Simulation summary

Al4P2AsSb (R3m), (11-20) facet, film thickness 10.0 Å / revPBE+D3(BJ) / ionisation energy: 4.89 eV
CuAlTe2 (P-3m1), neutral tellurium antisite on the copper site (TeCu), 36 atoms/cell / GGA-PBEsol / average outward displacement of the defect's nearest neighbors: 0.174 Å / displacement d_max of the most displaced host atom: 0.232 Å
RuGeO4 (Cmmm), (010) facet, film thickness 9.5 Å / r²SCAN / vacuum work function: 6.40 eV
Ta2WMoN4 (P-6m2), neutral tantalum antisite on the tungsten site (TaW), 32 atoms/cell / GGA-PBE / average outward displacement of the defect's nearest neighbors: 0.015 Å / displacement d_max of the most displaced host atom: 0.016 Å
δ′-NbN, chlorine atom occupying a nitrogen lattice site (ClN), 1 out of 18 / DFT-LDA (remark: doubtful: it includes the strain energy of another functional's geometry) / energy of substitution: 5.93 eV
Sn4SiCGe4 (Imm2) / PET-OMat-S (machine-learned potential) / enthalpy of formation: 0.31 eV per atom
InAlGa2S6 (Cm), (010) facet, film thickness 3.7 Å / GGA-PBEsol / ionisation energy: 5.68 eV
CdHgSTe (R3m), selenium atom occupying a tellurium lattice site (SeTe), 1 out of 7 / PBE+D3(BJ) (remark: doubtful: it includes the strain energy of another functional's geometry) / energy of substitution: -0.46 eV
Cs6OCl4 (R-3c) / GGA-PBEsol / cell volume per atom: 37.3 Å3/atom [measured: volume 38.18 Å³/atom (diffraction)]
AuAgIn (F-43m), lead atom occupying an indium lattice site (PbIn), 1 out of 8 / PET-OMat-S (machine-learned potential) / energy of substitution: 0.34 eV
In3GaSe4 (P21/m), sheet, 2 layers / DFT-LDA / ionisation energy: 5.59 eV
NbWMo (Fmm2), (010) facet, film thickness 6.8 Å / GGA-PBE / electronic DOS in a window of about ±0.2 eV centered on the Fermi energy: 1.091 states/eV per atom
TiAl3-type NbGa3 / GGA-PBEsol / enthalpy of formation: -0.38 eV per atom
alpha-MoGe2, (001) facet, film thickness 8.5 Å / GGA-PBEsol / electronic DOS in a window of about ±0.2 eV centered on the Fermi energy: 0.491 states/eV per atom
Cd2SSe (R-3m), (11-20) facet, film thickness 7.9 Å / revPBE / electron affinity (EA): 4.76 eV
rock-salt InP (Fm-3m), oxygen atom occupying a phosphorus lattice site (OP), 1 out of 16 / r²SCAN (remark: doubtful: it includes the strain energy of another functional's geometry) / energy of substitution: -2.46 eV
NiFe (R-3m), (10-11) facet, film thickness 8.5 Å / GGA-PBEsol / mean nearest-neighbour distance: 2.418 Å / film thickness (nucleus to nucleus): 7.766 Å / minimum nearest-neighbour distance: 2.410 Å
ε-FeSi (P213), (001) surface, 4.4 Å film / GGA-PBEsol (remark: doubtful) / surface energy γ: 2.56 J/m^2
FeNbS4 (P-6m2), neutral H interstitial, 24-atom cell, from the pure elements / SevenNet-0 (machine-learned potential) (remark: doubtful: it includes the strain energy of another functional's geometry) / defect formation energy: 1.26 eV
Ga8SeS7, sheet / PET-MAD-S 1.6 (machine-learned potential) (remark: doubtful: the cell and its end members may not have kept one structure) / ΔE_mix vs. isostructural 2D GaS and 2D GaSe: 3.160 meV/atom
zinc-blende AlAs / HSE06@PBE / calculated widest band gap in the vicinity of the Fermi level: 2.095 eV / calculated energy gap between occupied and unoccupied states: 2.095 eV [measured: band gap 2.13 eV (indirect)]
BiS2 (C2/m), (001) facet, film thickness 4.4 Å / GGA-PBE / ionisation energy: 5.57 eV
SrCoNiAs2 (I-4m2), (100) facet, film thickness 8.1 Å / GGA-PBE (remark: doubtful) / maximum local spin moment: 0.533 Bohr magnetons
In5P3Sb2 (Imm2), (100) facet, film thickness 8.6 Å / PET-OMAD-S (machine-learned potential) / surface energy γ: 0.52 J/m^2